First-principles data

PBE predicts that HfTiN2 (space group P-6m2) has an average volume per atom of 10.7 Å³/atom. r2SCAN gives InAlSb2 (space group P3m1, trigonal) an average volume per atom of 32.3 Å³/atom. When unstrained ScAlO3 (Pnma) is measured, the volume is 9.30 Å³/atom (diffraction). rigid-ion Morse (force field) predicts that ScAlO3 (space group C2/m) (-1.5% uniaxial strain along [100]) has an average volume per atom of 10.8 Å³/atom. r2SCAN predicts that Sn2GeSi3N8 (space group Pm, monoclinic) has an average volume per atom of 12.4 Å³/atom. PBEsol predicts that Pb2SnSe2Te (space group I4mm, tetragonal) (ε_[100] = -0.75%, uniaxial) has an average volume per atom of 29.5 Å³/atom. MACE-MPA-0 (machine-learned potential) gives Nb2AsP3 (space group Cm, monoclinic) (ε_[001] = -2.25%, uniaxial) an average volume per atom of 16.3 Å³/atom. GFN1-xTB (tight binding) gives SnSi2Ge3 (space group P3m1, trigonal) (under biaxial strain of +0.5% in the (0001) plane) an average volume per atom of 24.8 Å³/atom. PBEsol predicts that BiAlO3 (space group Imma, orthorhombic) has an average volume per atom of 10.7 Å³/atom.